ordered In₀.₅Al₀.₅N (P3m1) (ε_[1-100] = +2.25%, uniaxial) was studied in PBEsol (remark: doubtful), where its mean electronic relative permittivity equals 6.441 and its long-wavelength refractive index (mean over directions) equals 2.538.

In experiments on Co (Fm-3m), the volume is 11.13 Å³/atom (291 K, diffraction). Within PBEsol, Co (Fm-3m) is found to have a volume of 10.4 Å³ per atom.

Cs₂NaAlCl₆ (Fm-3m) was studied in PBEsol, where its volume equals 26.6 Å³ per atom.

Within LDA, ordered Mo₀.₅W₀.₅O₃ (P4mm) (-2.4% equibiaxial strain in (001)) (remark: doubtful: the gap is so narrow that the bands may be crossed or inverted) is found to have a calculated band gap of 0.05 eV.

InGaAlSb₃ (P3m1) (ε_[1-100] = +1%, uniaxial) was studied in PBE, where its energy relative to the unstrained cell equals 0.521 meV/atom and its uniaxial stress, positive in tension equals 0.577 GPa.

Within mBJ, InAl₅N₆ (Cm) is found to have a mean electron effective mass of 0.34 electron masses.

When TiO2 (anatase, I41/amd) is measured, the electron mass is 1 m_e (single crystal). rutile TiO₂ was studied in PBE (remark: doubtful), where its mean electron effective mass equals 0.85 electron masses.

Within HSE06@PBE, GaB5N4P2 (Amm2) (at 1.5 GPa) is found to have a calculated smallest direct gap of 1.327 eV.

HgMnS₂ (P3m1) was studied in PBE, where its density of states within about 0.2 eV of the Fermi level equals 0.035 states/eV per atom, its spin polarisation near the Fermi level equals 37.50 % and its largest spin moment on one atom equals 4.253 μB.

Within optB88-vdW, TaVC₂ (P6₃mc) (at 5 GPa) is found to have a volume of 12.1 Å³ per atom.

GeSiO4 (C2) (-3% biaxial strain in the (001) plane, other dimensions held) was studied in PBEsol, where its energy relative to the unstrained cell equals 6.056 meV/atom and its mean in-plane stress, positive in tension equals -2.191 GPa.

Ca₂Mn₂N (P4/mmm) (under biaxial strain of +1% in the (001) plane, other dimensions fixed) was studied in PBE, where its net magnetic moment equals 0.00 μB per atom.

Within PBEsol, Al₂NP (P3m1) (+1.2% equibiaxial strain in (10-10)) is found to have a lattice constant c of 5.846 Å, a density of 2.709 g/cm³, a mean distance to the nearest neighbour of 2.030 Å, a shortest distance from N to its first shell of neighbours of 1.911 Å, a longest distance from N to its first shell of neighbours of 2.068 Å and a strain normal to the (10-10) plane of -0.922 %.

Within PBE, Sm3FeSi2 (Pnma) is found to have a volume of 23.1 Å³ per atom.

Within PET-OMat-S+D3(BJ) (machine-learned potential), CaMg₂As₂ (P-3m1) (+0.8% equibiaxial strain in (0001)) is found to have an energy relative to the unstrained cell of 1.128 meV/atom and a mean in-plane stress, positive in tension of 0.983 GPa.

Within WC, CSi5 (Imm2) is found to have a density of states within about 0.2 eV of the Fermi level of 0.074 states/eV per atom.

As measured, Ga1.5In0.5O3 (alloy) has a band gap of 4.55 eV (PLD film). Within PBEsol, ordered Ga₁.₅In₀.₅O₃ (R3) is found to have a calculated band gap of 1.77 eV.

Within r²SCAN, FeNiSn2 (P6/mmm) (at 12 GPa) is found to have a calculated band gap of 0.00 eV.

Within LDA, FeMnCdPb (P4mm) (at 4.5 GPa) is found to have a net magnetic moment of 1.52 μB per atom.

LiF₂H (R-3m) (-1% equibiaxial strain in (0001)) was studied in PBE, where its volume equals 8.6 Å³ per atom.

Ta₃Co₃Ge₂Si (P-6) was studied in MACE-MPA-0 (machine-learned potential) (remark: without LO-TO splitting), where its highest zone-center phonon frequency equals 386 cm⁻¹.

Experiment gives unstrained SiO2 (P3221) a highest zone-centre phonon of 1157 cm⁻¹ (1.5 K, infrared reflectivity fit). α-quartz SiO₂ (+2.25% equibiaxial strain in (0001)) was studied in PET-OMAD-S (machine-learned potential) (remark: without LO-TO splitting), where its highest zone-center phonon frequency equals 1128 cm⁻¹.

In the lab, CdS (P63mc) shows an electronic permittivity of 5.25 (average over crystal directions) and a refractive index of 2.506 (wurtzite, at 589 nm, 293 K). Within PBE, greenockite (CdS) (remark: doubtful) is found to have a mean electronic relative permittivity of 6.169 and a long-wavelength refractive index (mean over directions) of 2.484.

A nanosheet of PtTe₂ was studied in HSE06, where its calculated smallest direct gap equals 1.419 eV.

BN (P-6m2) (under biaxial strain of +2% in the (0001) plane, other dimensions fixed) was studied in r2SCAN+rVV10 (remark: doubtful: the k-points may have missed a band edge, or a crossing of bands), where its mean electron effective mass equals 0.76 electron masses.

Within PBE, CaBe2Ge2-type NdNi₂As₂ is found to have a formation energy of -0.83 eV per atom.

A sheet of YZrCl2 (+1.2% biaxial strain in its plane) was studied in PBE, where its lowest optical phonon at the zone centre (negative if imaginary) equals 74.74 cm⁻¹.

Zr₂Ir (I4/mcm) was studied in PBEsol, where its volume equals 19.7 Å³ per atom.

HfZrGe₂O₈ (Pmmm) was studied in PBE, where its bulk modulus equals 192 GPa.

Within PBE, TiRu₂Al (P4/mmm) (uniaxially strained by +3% along [001], zero transverse strain) (remark: without LO-TO splitting) is found to have a highest zone-center phonon frequency of 321 cm⁻¹.

CdHgBiCl (P3m1) (at 0.5 GPa) was studied in PBE, where its density of states within about 0.2 eV of the Fermi level equals 0.258 states/eV per atom.

SrCaGaTaO₆ (I-4) was studied in PBE0@PBE, where its calculated smallest direct gap equals 6.830 eV.